Simulation summary

When Zn2AuCdY4 (P2/m, monoclinic) (2:2 superlattice) is calculated with DFT-PBEsol, the density of states within about 0.4 eV of the Fermi level is 0.820 states/eV per atom.

When Pt4RhCo (Cmme, orthorhombic) (2:2 superlattice) is calculated with DFT-PBEsol, the volume is 14.1 Å³ per atom.

When GaAlMgSe4 (P2, monoclinic) (2:2 superlattice) is calculated with hybrid DFT (HSE06), the mean electron effective mass is 0.20 electron masses.

We ran r2SCAN+rVV10 on AlMgB4 (P6/mmm, hexagonal) (1:1 superlattice) and found that its density of states within about 0.4 eV of the Fermi level is 0.106 states/eV per atom.

We ran HISS on VNbC2 (Pmmn, orthorhombic) (2:2 superlattice) and found that its density of states within about 0.4 eV of the Fermi level is 0.331 states/eV per atom.

When V2B3 (Cmcm, orthorhombic) is calculated with RPA@r2SCAN, the formation energy is -0.78 eV per atom. Experiment gives it a formation enthalpy of -345.18 kJ/mol (298 K).

When Ga2Y6CN (P4/mmm, tetragonal) (1:1 superlattice) is calculated with DFT-PBEsol, the formation energy is -0.81 eV per atom.

When CoRuHfSc (P4mm, tetragonal) is calculated with SevenNet-l3i5 (machine-learned potential), the elastic constant C44 is 13.06 GPa, the Poisson's ratio (Hill average) is 0.420, the longitudinal speed of sound in a polycrystal is 4.411 km/s, the transverse speed of sound in a polycrystal is 1.639 km/s and the elastic Debye temperature is 218.4 K.

When InAlCu10 (P-62m, hexagonal) (2:2 superlattice) is calculated with DFT (r2SCAN), the formation energy is -0.05 eV per atom.

We ran rev-vdW-DF2 on LiTlBr4 (C2/m) and found that its bulk modulus is 17 GPa.

We ran PET-OMat-S (machine-learned potential) on rock-salt YN (Fm-3m) and found that its volume is 14.7 Å³ per atom. As measured, YN (Fm-3m) has a volume of 14.65 Å³/atom (diffraction).

We ran hybrid DFT (HSE06) on AlZn2La4 (R-3m, rhombohedral) and found that its formation energy is -0.25 eV per atom.

We ran HISS on PtCo4W (F-43m, cubic) and found that its net magnetic moment is 0.91 μB per atom.

When NiSnSb2 (P3m1) is calculated with MACE-MPA-0 (machine-learned potential), the shear modulus (Hill average) is 12.51 GPa, the Young's modulus (Hill average) is 34.68 GPa, the elastic constant C11 is 74.62 GPa, the elastic constant C12 is 49.03 GPa, the elastic constant C13 is 31.80 GPa and the elastic constant C33 is 83.92 GPa.

We ran DFT-PBEsol on Ta6RhSb (Pm-3) (1 + 1 superlattice) and found that its volume is 17.4 Å³ per atom.

We ran DFT (r2SCAN) on PbPtPdYb (P4/mmm, tetragonal) (3:3 superlattice) (remark: doubtful: two programs disagree under PBEsol) and found that its volume is 19.7 Å³ per atom.

We ran DFT (r2SCAN) on TiZrBa2O6 (P4mm, tetragonal) (1:1 superlattice) and found that its volume is 14.0 Å³ per atom.

When Zn2Sc3Y3N2 (R-3m, rhombohedral) (1:1 superlattice) is calculated with DFT (r2SCAN), the density is 4.843 g/cm³, the mean distance to the nearest neighbour is 2.464 Å, the lattice constant a is 6.478 Å, the lattice constant c is 15.86 Å, the mean distance from Sc to its 2 nearest neighbours is 2.203 Å and the mean distance from Y to its 2 nearest neighbours is 2.384 Å.

We ran DFT-PBEsol on Nb2Ta2Co6AgIr (R3m) (2 + 2 superlattice) and found that its net magnetic moment is 0.11 μB per atom.

When cubic perovskite strontium metagermanate is calculated with MACE-MPA-0 (machine-learned potential), the formation energy is -2.35 eV per atom.

When Al2Rb2AsP (P2/m, monoclinic) (1:1 superlattice) is calculated with PET-OMat-S+D3(BJ) (machine-learned potential), the shear modulus (Hill average) is 20.30 GPa, the Young's modulus (Hill average) is 50.27 GPa, the Poisson's ratio (Hill average) is 0.238, the longitudinal speed of sound in a polycrystal is 4.099 km/s, the transverse speed of sound in a polycrystal is 2.404 km/s and the elastic Debye temperature is 267.6 K.

When Cs2AuCuTeSe (Cm) (1 + 1 superlattice) is calculated with DFT-PBEsol, the volume is 39.4 Å³ per atom.

We ran DFT (r2SCAN) on Ca2Ba2SeSTe2 (P-1, triclinic) (2:2 superlattice) (remark: doubtful) and found that its mean electron effective mass is 0.41 electron masses.

We ran PET-OMat-S (machine-learned potential) on NiZn3 (I4/mmm) and found that its formation energy is -0.17 eV per atom.

When PtNiYB2C (Cmme, orthorhombic) (1:1 superlattice) is calculated with DFT (r2SCAN), the density is 8.831 g/cm³, the mean distance to the nearest neighbour is 1.888 Å, the lattice constant a is 5.209 Å, the lattice constant b is 10.61 Å, the lattice constant c is 5.121 Å and the mean distance from Pt to its 4 nearest neighbours is 2.232 Å.

We ran MACE-MPA-0 (machine-learned potential) on Cu2As2SeS (Pmc21, orthorhombic) (1:1 superlattice) and found that its bulk modulus is 55 GPa.

We ran DFT-PBEsol on CoMoWTi (Imm2, orthorhombic) and found that its formation energy is 0.00 eV per atom.

We ran DFT (r2SCAN) on HgCdC2N4 (P-3m1, trigonal) (3:3 superlattice) and found that its hole mass (harmonic mean over directions) is 1.541 m_e.

We ran rigid-ion Morse (force field) on ZrTiO4 (zirconium titanate) (Pmma, orthorhombic) (2:2 superlattice) and found that its volume is 11.8 Å³ per atom.

When TiV2MoN2 (Imm2) is calculated with DFT (r2SCAN), the formation energy is -0.94 eV per atom.

We ran DFT-PBEsol on Pt4CaSrSb4 (P4/nmm, tetragonal) (2:2 superlattice) and found that its formation energy is -0.74 eV per atom.

When a sheet of Ni3GeTe2 (bilayer, one layer rotated by 180°, Te directly above Ge) is calculated with HSE06+D3(BJ), the calculated band gap is 0.00 eV.